Crystal & Symmetry & Functional & Result & measured \\
\hline
triclinic C$_{16}$H$_{20}$Cl$_2$CuN$_8$O$_6$ & P-1, No. 2 & HSE06 & calculated smallest direct gap 3.48 eV & - \\
monoclinic C$_8$H$_4$F$_4$N$_2$O$_4$ & C2/c, No. 15 & HSE06 & calculated smallest direct gap 3.97 eV; calculated E$_{gap}$ with SO coupling 3.94 eV & - \\
orthorhombic VRbS$_3$ & Cmc2$_1$, No. 36 & HSE06 & calculated smallest direct gap 1.43 eV; calculated E$_{gap}$ with SO coupling 1.43 eV & - \\
monoclinic EuLiAsS$_3$ & P2$_1$/c, No. 14 & HSE06 & calculated smallest direct gap 1.24 eV & band gap 2.0 eV \\
TiOF & Pmmn & HSE06 & calculated smallest direct gap 2.39 eV & - \\
Rb3AgS2 & R-3c & HSE06 & calculated smallest direct gap 3.18 eV; calculated E$_{gap}$ with SO coupling 3.15 eV & - \\
orthorhombic silver tantalate & - & GW (G0W0 from r²SCAN) & calculated smallest direct gap 3.51 eV; renormalisation factor Z at the valence-band maximum 0.75; QP renormalization factor Z$_{CBM}$ 0.80; calculated E$_{gap}$ with SO coupling 3.43 eV; calculated minimum direct band gap with spin-orbit coupling 3.43 eV & - \\
orthorhombic Cr$_2$BiGdO$_8$ & Imm2, No. 44 & HSE06 & calculated smallest direct gap 1.92 eV; calculated E$_{gap}$ with SO coupling 1.88 eV & - \\
triclinic Pu$_2$K$_3$O$_5$F$_2$ & P-1, No. 2 & r²SCAN+U & calculated smallest direct gap 1.49 eV; calculated E$_{gap}$ with SO coupling 1.26 eV & - \\
monoclinic TiCr$_2$Tl$_2$Se$_6$ & C2/m, No. 12 & HSE06 & calculated smallest direct gap 0.98 eV; calculated E$_{gap}$ with SO coupling 0.69 eV & - \\
tetragonal C$_{14}$H$_6$CoKN$_2$O$_8$ & I4$_1$/a, No. 88 & r²SCAN+rVV10 & calculated smallest direct gap 2.69 eV & - \\
orthorhombic AlCr$_5$ & Cmmm, No. 65 & HSE06 & calculated smallest direct gap 0.29 eV & - \\
C5H12ClN3O2 & P21 & r²SCAN+rVV10 & calculated smallest direct gap 4.93 eV & - \\
monoclinic Cu$_2$Al$_6$O$_{17}$B$_4$ & Cm, No. 8 & HSE06 & calculated smallest direct gap 4.14 eV & - \\
orthorhombic vanadium(IV) oxide & Imm2, No. 44 & HSE06 & calculated smallest direct gap 1.73 eV & - \\
monoclinic SbS$_2$ & C2/m, No. 12 & HSE06 & calculated smallest direct gap 1.35 eV; calculated E$_{gap}$ with SO coupling 1.34 eV; calculated minimum direct band gap with spin-orbit coupling 1.34 eV & - \\
triclinic LaSe$_2$Br$_2$ & P-1, No. 2 & HSE06 & calculated smallest direct gap 1.53 eV; calculated E$_{gap}$ with SO coupling 1.14 eV & - \\
monoclinic SnLi$_2$S$_3$ & C2/c, No. 15 & HSE06 & calculated smallest direct gap 2.37 eV; calculated E$_{gap}$ with SO coupling 2.32 eV; calculated minimum direct band gap with spin-orbit coupling 2.37 eV & band gap 2.38 eV (monoclinic) \\
trigonal GaTl$_2$KCl$_6$ & P-3m1, No. 164 & HSE06 & calculated smallest direct gap 4.86 eV; calculated E$_{gap}$ with SO coupling 4.50 eV; calculated minimum direct band gap with spin-orbit coupling 4.85 eV & - \\
monoclinic Na$_6$(PO$_4$)$_2$·H$_2$O & C2/c, No. 15 & HSE06 & calculated smallest direct gap 6.46 eV; calculated E$_{gap}$ with SO coupling 6.46 eV & - \\
orthorhombic BiAu$_2$K$_4$Sb & Amm2, No. 38 & HSE06 & calculated smallest direct gap 1.59 eV; calculated E$_{gap}$ with SO coupling 1.33 eV; calculated minimum direct band gap with spin-orbit coupling 1.43 eV & - \\
monoclinic BiNO$_6$Se & C2/c, No. 15 & HSE06 & calculated smallest direct gap 4.52 eV; calculated E$_{gap}$ with SO coupling 4.16 eV; calculated minimum direct band gap with spin-orbit coupling 4.33 eV & - \\
rhombohedral indium(II) sulfide & R-3m, No. 166 & HSE06 & calculated smallest direct gap 1.60 eV; calculated E$_{gap}$ with SO coupling 1.60 eV & InS (orthorhombic, Pnnm): smallest direct gap 2.58 eV (single crystal, 10 K, optical absorption), band gap 1.9 eV \\
rhombohedral PbSrNa$_2$F$_6$ & R3, No. 146 & HSE06 & calculated smallest direct gap 6.18 eV; calculated E$_{gap}$ with SO coupling 5.80 eV; calculated minimum direct band gap with spin-orbit coupling 5.82 eV & - \\